First-principles data

[DFT (PBE)] HfZrC2 in R-3m: atomic volume = 12.8 Å^3/atom
[DFT (LDA)] Sc2AlN3 in I4/mmm, tetragonal, (110) in-plane biaxial strain of +1.2%: atomic volume = 10.3 Å^3/atom
[DFT (PBEsol)] CSi7 in Amm2, orthorhombic, -0.5% uniaxial deformation along [010]: atomic volume = 17.3 Å^3/atom
[MACE-MPA-0 (machine-learned potential)] EuCdZnP2 in P3m1, trigonal: atomic volume = 21.7 Å^3/atom
[DFT (PBE)] GaAlP2 in P3m1: atomic volume = 21.1 Å^3/atom
[DFT (PBEsol)] GeSi5N8 in I-4, tetragonal, (001) in-plane biaxial strain of +1.6%: atomic volume = 10.0 Å^3/atom
[DFT (PBEsol)] PdNi3Si4 in Pm, monoclinic: atomic volume = 12.5 Å^3/atom
[WC] CaCd2As2 in P-3m1: atomic volume = 23.6 Å^3/atom [experiment: volume = 23.99 Å³/atom (diffraction)]
[RPBE] rock-salt lanthanum phosphide: atomic volume = 28.5 Å^3/atom [experiment: volume = 27.34 Å³/atom (diffraction)]
[DFT (r2SCAN)] Hf2WMo3N6 in P3m1, at 1.5 GPa: atomic volume = 10.6 Å^3/atom
[DFT (PBE)] TiVSi2 in Pmmm, orthorhombic: atomic volume = 13.8 Å^3/atom
[DFT (PBE)] La2Ag4ZnAl in R-3m, rhombohedral: atomic volume = 22.8 Å^3/atom
[DFT (PBE)] LiSAF (LiSAF): atomic volume = 13.2 Å^3/atom
[PET-OMat-S (machine-learned potential)] cubic BaTiO3 in Pm-3m, +0.75% biaxial strain in the (110) plane: atomic volume = 13.3 Å^3/atom [experiment: unstrained BaTiO3 (Pm-3m): volume = 12.87 Å³/atom (diffraction)]
[PET-MAD-S 1.6 (machine-learned potential)] ω-tantalum: atomic volume = 18.2 Å^3/atom [experiment: Ta (P-421m): volume = 18.34 Å³/atom (diffraction)]
[Tersoff (force field)] GeSi5 in Imm2: atomic volume = 20.4 Å^3/atom
[PBE+U] Na3Li5CrO6 in P63cm, hexagonal: atomic volume = 12.1 Å^3/atom
[PBE+D3(BJ)] TiPtSe4 in P2/m: atomic volume = 20.7 Å^3/atom
[DFT (PBEsol)] fluorite hafnium oxide: atomic volume = 10.7 Å^3/atom [experiment: volume = 11.15 Å³/atom (diffraction)]
[PET-OMAD-S (machine-learned potential)] Ta3NbO10 in Pm, monoclinic, (100) in-plane biaxial strain of +1.5%: atomic volume = 14.0 Å^3/atom
[GFN1-xTB (tight binding)] C2Si in P3m1: atomic volume = 9.3 Å^3/atom
[PET-MAD-S 1.6+D3(BJ) (machine-learned potential)] WMoS2Se2 in P-6m2, hexagonal: atomic volume = 19.2 Å^3/atom
[rev-vdW-DF2] PbAs2CSe5 in P3m1, trigonal: atomic volume = 21.9 Å^3/atom
[DFT (PBE)] Hf2Ge in I4/mcm, tetragonal, (001) in-plane biaxial strain of -1%: atomic volume = 19.2 Å^3/atom
[DFT (PBE)] V6OsGe in Pm-3, cubic, +3% uniaxial deformation along [110]: atomic volume = 13.8 Å^3/atom
[r²SCAN+D3(BJ)] rock-salt silver chloride in Fm-3m, cubic: atomic volume = 20.8 Å^3/atom [experiment: volume = 21.33 Å³/atom (diffraction)]
[DFT (LDA)] rutile-type silica: atomic volume = 7.7 Å^3/atom [experiment: volume = 7.75 Å³/atom (diffraction)]
[revTPSS] CoHgPb4 in I422, tetragonal: atomic volume = 24.6 Å^3/atom
[rev-vdW-DF2] Sn2Ta2TiSe10 in P3m1, trigonal: atomic volume = 23.6 Å^3/atom
[DFT (PBEsol)] Pb2SnHgTe4 in I4/mmm: atomic volume = 31.3 Å^3/atom
[MACE-MPA-0 (machine-learned potential)] Sc3GaO6 in R32, rhombohedral, R32 ordering, 50% unlike pairs: atomic volume = 11.5 Å^3/atom
[DFT (PBE)] PtNiSi2 in Pmn21, orthorhombic, (100) in-plane biaxial strain of +0.8%: atomic volume = 14.0 Å^3/atom